Calculated properties

- Cu4As(1 1 0) in I4/m, no. 87, 8.2 Å slab: N12 density of states within about 0.2 eV of the Fermi energy 0.324 states/eV per atom
- GaMn2W in P4/mmm, no. 123: HSE06 density of states within about 0.2 eV of the Fermi energy 0.363 states/eV per atom, DOS spin polarization near E_F 32.87 %, highest spin magnetic moment among all atomic sites 3.389 μB
- hcp cobalt metal: HSE06 (remark: doubtful: the cells may be in different spin or electronic states, so their differences needn't come from the stated change) density of states within about 0.2 eV of the Fermi energy 0.507 states/eV per atom, DOS spin polarization near E_F -62.67 %, highest spin magnetic moment among all atomic sites 1.988 μB; vs experimental value: ordered moment = 1.71 μB (powder, for Co)
- Ti3Sb(1 1 1) in Pm-3m, no. 221, 7.1 Å slab: LDA (VWN)+SOC density of states within about 0.2 eV of the Fermi energy 1.457 states/eV per atom
- TaZrC2(1 0 0) in P4/nmm, no. 129, 9.6 Å slab: r2SCAN+SOC (remark: doubtful) density of states within about 0.2 eV of the Fermi energy 0.388 states/eV per atom
- GaYGe(11-20) in P3m1, no. 156, 8.2 Å slab: r²SCAN density of states within about 0.2 eV of the Fermi energy 0.405 states/eV per atom
- SnVTi2(1 1 0) in P4/mmm, no. 123, 4.7 Å slab: LDA density of states within about 0.2 eV of the Fermi energy 1.258 states/eV per atom, DOS spin polarization near E_F -6.81 %, highest spin magnetic moment among all atomic sites 1.506 μB
- ZnCu5Au4, (100)-oriented film, around 13 Å in thickness, indices relative to the ordered structure's axes, outermost Au exchanged for Hg: r²SCAN (remark: doubtful) density of states within about 0.2 eV of the Fermi energy 0.252 states/eV per atom
- Pd2BaSb2, (100)-oriented film, ca. 7 Å thick, outermost palladium exchanged for nickel: GGA-PBEsol density of states within about 0.2 eV of the Fermi energy 0.843 states/eV per atom
- ordered Mg0.2Zn0.8Sc in P4/mmm, no. 123: vdW-DF-cx density of states within about 0.2 eV of the Fermi energy 1.002 states/eV per atom
- GaNiPt4(0 1 0) in Cmmm, no. 65, 11.1 Å slab: LDA (VWN) density of states within about 0.2 eV of the Fermi energy 1.089 states/eV per atom, DOS spin polarization near E_F -16.90 %, highest spin magnetic moment among all atomic sites 0.479 μB
- ScYMg(0 0 1) in P4/nmm, no. 129, 13.8 Å slab: WC density of states within about 0.2 eV of the Fermi energy 1.887 states/eV per atom
- GaFe4Ti3(1 1 0) in P4/mmm, no. 123, 4.1 Å slab: r²SCAN (remark: doubtful) density of states within about 0.2 eV of the Fermi energy 0.765 states/eV per atom, DOS spin polarization near E_F -42.26 %, highest spin magnetic moment among all atomic sites 2.307 μB
- AuTi4AsN2 in P-6m2, no. 187: BEEF-vdW density of states within about 0.2 eV of the Fermi energy 0.487 states/eV per atom
- Zn2Rh2Sr(1 0 0) in I4/mmm, no. 139, 4.3 Å slab: HSE06 density of states within about 0.2 eV of the Fermi energy 0.475 states/eV per atom
- Cu6Ni5Rh(0 0 1) in P2/m, no. 10, 6.1 Å slab: GGA-PBEsol density of states within about 0.2 eV of the Fermi energy 1.460 states/eV per atom, DOS spin polarization near E_F -53.98 %, highest spin magnetic moment among all atomic sites 0.458 μB